Calculations on a (101̄0)-oriented Hf₂ScN₃ surface (P3̄m1) (11.0-Å-thick slab) with GGA-PBEsol yield a work function of 4.2 eV.
With GGA-PBEsol, we obtain for Li on the Mg site (Li_{Mg}) (next to 10 Mg and 2 Sb) in Mg₁₄SiSb (P6̄m2) (x_Li = 7.14%) (remark: doubtful: the average over energy may be far from the value at the Fermi level itself, and can even change the other way) a density of states within about 0.4 eV of the Fermi level of 0.375 states/eV per atom.
Calculations on the (10-10) surface of CsKNa2Te2 (P-3m1) (18.5 Å film) with GGA-PBEsol yield an electron affinity of 2.7 eV.
With GGA-PBEsol, we obtain for ordered Ba₀.₅Ca₀.₅P (P6̄m2) a shear modulus (Hill average) of 27.43 GPa, a Young's modulus (Hill average) of 69.07 GPa, an elastic constant C11 of 84.92 GPa, an elastic constant C12 of 38.79 GPa, an elastic constant C13 of 24.85 GPa and an elastic constant C33 of 84.16 GPa.
With r2SCAN+SOC, we obtain for Al on the Ge site (Al_{Ge}) in Pd₄LaGe₂ (P4₂/mnm) (1 of 8 replaced) (remark: doubtful: it includes the strain energy of another functional's geometry) a substitution energy of -0.2 eV.
With r2SCAN+SOC, we obtain for Sb on the Nb site (Sb_{Nb}) in A15 AuNb₃ (x_Sb = 8.33%) a density of states within about 0.4 eV of the Fermi level of 0.916 states/eV per atom.
Calculations on Cu₈AgPt₃ (Pmmm) with r²SCAN yield a density of states within about 0.4 eV of the Fermi level of 0.414 states/eV per atom.
With HSE, we obtain for Cu on the Mg site (Cu_{Mg}) in MgC₂ (P4₂/mnm) (1 of 16 replaced) (remark: doubtful: it includes the strain energy of another functional's geometry) a substitution energy of 2.9 eV.
Calculations on the neutral O vacancy (V_{O}) in ZnLaSbO (R3̄m) (calculated in a cell of 32 atoms) with GGA-PBEsol yield a calculated gap between filled and empty levels of 0.102 eV.
Calculations on ordered Hf₀.₅Ti₀.₅Si (C2) with WC yield a density of states within about 0.4 eV of the Fermi level of 0.398 states/eV per atom.
With r²SCAN, we obtain for a (100)-oriented AlCoTi surface (I4mm) (4.2-Å-thick slab) a work function of 3.7 eV.
Calculations on a sheet of ScTeSe4 (C2/m) (3 layers) with LDA (remark: doubtful: the cells may differ in a second way, such as a distortion that only some of them made, so their differences needn't come from the stated change) yield a density of states within about 0.2 eV of the Fermi level of 0.317 states/eV per atom.
Calculations on a (001)-oriented scheelite-type MoCaO₄ surface (I4₁/a) (5.7-Å-thick slab) with HSE06@PBE yield a calculated band gap of 5.5 eV. As measured, bulk MoCaO4 (I41/a) has a band gap of 3.87 eV (powder, optical band gap).
Calculations on neutral Mo on the Te site (Mo_{Te}) in ordered MoS₁.₅Te₀.₅ (C2/m) (pure-element reservoirs, 24-atom supercell) with LDA (remark: doubtful: it includes the strain energy of another functional's geometry) yield a formation energy of 4.7 eV.
With HSE12, we obtain for a (110)-oriented Al₂Os surface (I4/mmm) (8.9-Å-thick slab) (remark: doubtful: it includes the strain energy of another functional's geometry) a surface energy of 2.5 J/m².
With rMS-RPBEl, we obtain for the (11-20) surface of NbTi2SiC4 (P3m1) (6.5 Å film) a calculated band gap of 0.0 eV.
With r²SCAN, we obtain for neutral Ga on the vanadium site (Ga_{V}) in full-Heusler GaRu₂V (calculated in a cell of 32 atoms) a density of states within about 0.4 eV of the Fermi level of 0.320 states/eV per atom.
Calculations on Ge₄C (R3̄m) with HISS yield a density of states within about 0.4 eV of the Fermi level of 0.048 states/eV per atom.
With HSE, we obtain for the (110) surface of VRh3Ga2 (P4/mmm) (8.0 Å film) a work function of 4.7 eV.
Calculations on Au on the Ru site (Au_{Ru}) (14-fold site) in Ru₃Nb₂Ca (P4/mmm) (1 of 12 replaced) with MS-B86bl yield a density of states within about 0.4 eV of the Fermi level of 0.627 states/eV per atom.
Calculations on Li substituting for Ag in La6AuAg (C2/m) (1 in 4) with SevenNet-0 (machine-learned potential) yield a substitution energy of 0.7 eV.
With GAM, we obtain for B substituting for C (5-fold site) in Ti2Al2Hf2C5 (R-3m) (1 in 15) (remark: doubtful: it includes the strain energy of another functional's geometry) a substitution energy of 1.4 eV.
Calculations on the (001) surface of MgRh4Se8 (F-43m) (5.2 Å film) with r²SCAN yield a mean distance to the nearest neighbour of 2.418 Å, a distance between the film's outermost nuclei of 3.215 Å and a shortest distance between two atoms of 2.368 Å.
Calculations on the (100) surface of ScCoBN (P4/nmm) (8.2 Å film) with PBEsol+DMFT yield a largest lasting moment of a d shell in the paramagnet of 0.312 μB, a largest instantaneous moment of a d shell of 1.460 μB and a mass enhancement of the quasiparticles of 1.307.
With rVV10, we obtain for Ge on the Al site (Ge_{Al}) (next to 4 P) in Al₆P₅As (C222) (x_Ge = 4.17%) (remark: doubtful) a net spin moment of the cell of 0.003 μB and a largest spin moment on one atom of 0.000 μB.
Calculations on Nb on the Mo site (Nb_{Mo}) (site 1 of 2) in Mo₂TiWS₈ (P3m1) (1 of 6 replaced) with rVV10 yield a substitution energy of -0.6 eV.
Calculations on the (100) surface of BaNiGe (P4/nmm) (10.3 Å film) with GGA-PBEsol yield a surface energy of 0.7 J/m².
Calculations on the (110) surface of Ti4Ag3 (I4/mmm) (4.1 Å film) with r2SCAN+rVV10 yield a work function of 3.9 eV.
With rVV10, we obtain for a two-dimensional structure of AlGaS₃ (Cmc2₁) (1 ML) a formation energy of -0.9 eV per atom.
Calculations on AlLaGe₂ (Cmcm) with LDA yield a calculated band gap of 0.0 eV.
With PBEsol+DMFT, we obtain for a (110)-oriented Zn₄VTi surface (P4/mmm) (5.8-Å-thick slab) a largest lasting moment of a d shell in the paramagnet of 0.930 μB, a largest instantaneous moment of a d shell of 2.253 μB and a mass enhancement of the quasiparticles of 1.625.
Calculations on a (110)-oriented MgBa₅ surface (C2/m) (8.3-Å-thick slab) with mBEEF yield a density of states within about 0.2 eV of the Fermi level of 1.472 states/eV per atom.